ordered ZnS₀.₅Se₀.₅ [R3m, rhombohedral], neutral antisite sulfur on the selenium sublattice (S_Se), 28-atom cell, from the pure elements | DFT (LDA) (remark: doubtful: it includes the strain energy of another functional's geometry) | formation energy E_f: -0.62 eV
Hg₂GeO₄ [Fddd, orthorhombic] | DFT (LDA) | theoretical smallest direct gap: 1.082 eV
LiSi₂N₃ [Cmc2₁, orthorhombic], (110) facet, 9.2 Å film | PBE0@PBE | theoretical smallest direct gap: 5.944 eV
Ge₂Si [I-4m2, tetragonal], neutral copper in an interstitial position (Cuᵢ), 30-atom cell, Si-rich | WC (remark: doubtful: it includes the strain energy of another functional's geometry) | formation energy E_f: 1.65 eV
ordered Na₅InSe₃.₅S₀.₅ [Pm, monoclinic] | DFT-PBEsol | hole eff. mass (directional harmonic avg.): 0.486 mₑ | mixing energy relative to Na₅InS₄ and Na₅InSe₄ in the P21/m structure: -0.364 meV per atom
MnP-type platinum silicide, (010) facet, 9.1 Å film | DFT-PBEsol (remark: doubtful: it includes the strain energy of another functional's geometry) | surface energy γ: 1.66 J m⁻²
ordered AgInTe₁.₅Se₀.₅ [Fmm2, orthorhombic] | MACE-MPA-0 (machine-learned potential) | formation enthalpy: -0.34 eV per atom
Sn₂VSSe₅, 2D slab | DFT (r2SCAN) (remark: doubtful) | electron work function: 5.85 eV
PbZnO2 [P21/m] | DFT (r2SCAN) | volume: 16.8 Å3/atom
In [I4/mmm], (100) surface, 3.8 Å film | DFT-PBEsol (remark: doubtful) | DOS within ~0.2 eV of EF: 0.507 states/eV per atom
ordered Ge₂.₅Si₀.₅N₄ [Pm, monoclinic], bismuth-for-germanium substitution (Bi_Ge) (site 2 of 5), 1 in 10 | hybrid DFT (HSE06) (remark: doubtful: a missing or small moment may come from starting with too little spin, or none) | theoretical maximum gap around the Fermi energy: 1.553 eV | theoretical gap between the highest occupied and lowest unoccupied levels: 0.000 eV | net spin magnetic moment per cell: 0.000 μB | largest local spin magnetic moment μ_spin: 0.000 μB
Nb₂TaC₃ [P-3m1, trigonal], neutral antisite tantalum on the niobium sublattice (Ta_Nb), 24-atom cell, from the pure elements | DFT-PBE | formation energy E_f: -0.05 eV
MoTaCN [P3m1, trigonal], (11-20) facet, 8.8 Å film | DFT (r2SCAN) | surface energy γ: 2.66 J m⁻²
ordered Sn₀.₀₆₂₅Ge₀.₃₁₂₅Si₀.₆₂₅ [P1, triclinic] | SCAN (remark: doubtful: it includes the strain energy of another functional's geometry) | mixing energy relative to Sn₃Si₅ and Ge₃Si₅ in the Cm structure: 12.98 meV per atom
alpha-quartz SiO2 [P3221], Ge substituting for Si, 1 in 9 | DFT-PBE | a: 5.030 Å | lattice constant c: 5.530 Å | average distance from the dopant site to its 4 nearest neighbors: 1.747 Å | atomic volume change ΔΩ/Ω0: 0.498 %
InCu₂La₂ [P4/mbm, tetragonal], (101) facet, 5.3 Å film | DFT-PBE | mean nearest-neighbour distance: 2.740 Å | geometric slab thickness excluding atomic radii: 4.148 Å | shortest interatomic distance: 2.521 Å
Li2VAlO4 [Pmmn], (100) surface, 6.0 Å film | r2SCAN+D3(BJ) (remark: doubtful: it includes the strain energy of another functional's geometry) | surface energy γ: 0.98 J m⁻²
MoZrS₄ [Cm, monoclinic] | DFT-PBE | DOS within ~0.2 eV of EF: 0.571 states/eV per atom
NiPdGe₂ [Pmn2₁, orthorhombic], (100) facet, 5.3 Å film | DFT-PBEsol | surface energy γ: 1.40 J m⁻²
ordered Mg₀.₄Hg₀.₄Zn₀.₂Te [Cm, monoclinic] | DFT-PBEsol (remark: without LO-TO splitting) | highest optical phonon frequency at Γ: 261 1/cm
ordered In₀.₅Al₀.₅GaO₃ [R3, rhombohedral] | DFT-PBE | theoretical bandgap energy: 2.36 eV
MoSSe [P-3m1, trigonal], 2D slab, 2 layers | r2SCAN+rVV10 | valence band maximum below the vacuum level: 4.80 eV
ordered Cd₀.₅Hg₀.₅Cl₂ [C2/m, monoclinic], 2D slab, 1 layer | HSEsol | CBM depth below vacuum: 4.67 eV
ordered Ga₀.₆Al₀.₄P₀.₆As₀.₄ [Cm, monoclinic], tin-for-aluminum substitution (Sn_Al) (next to 1 As and 3 P), 1 in 6 | DFT-PBEsol | substitution energy E_sub: 1.90 eV
SiGe [Pm] | DFT-PBE | a: 6.855 Å | b lattice parameter: 3.965 Å | lattice constant c: 9.693 Å | lattice angle β of the conventional cell: 90.06 °
Cu2O [Pn-3m], (111) surface, 5.0 Å film | DFT-PBE | theoretical bandgap energy: 0.74 eV; vs experiment: bulk Cu2O (cuprite, Pn-3m): band gap 2.17 eV (single crystal, 1.2 K, optical absorption)
PdNi [R-3m, rhombohedral], (11-20) facet, 6.7 Å film | DFT-PBE | net magnetic moment μ: 0.52 μB per atom
cubic STO, tantalum-for-titanium substitution (Ta_Ti), 1 in 7 | DFT-PBEsol | substitution energy E_sub: 0.66 eV
TiSeTe [P3m1, trigonal], 2D slab, 1 layer | PBE+D3(BJ) (remark: doubtful) | electron work function: 4.76 eV
CuNi [Pm-3m, cubic] | DFT-PBE | DOS within ~0.4 eV of EF: 1.039 states/eV per atom | spin polarisation in the vicinity of the Fermi level: -28.35 % | largest local spin magnetic moment μ_spin: 0.202 μB
Sc₅Y₃N₈ [Pmm2, orthorhombic], neutral nitrogen vacancy defect (Vac_N) (site 4 of 6), 32-atom cell | DFT-PBEsol | theoretical gap between the highest occupied and lowest unoccupied levels: 0.000 eV
Ga2PAs [C2], C substituting for P (site 3 of 3), 1 in 9 | DFT-PBE | a: 5.568 Å | b lattice parameter: 16.75 Å | lattice constant c: 5.559 Å | average distance from the dopant site to its 4 nearest neighbors: 2.054 Å | atomic volume change ΔΩ/Ω0: -2.755 %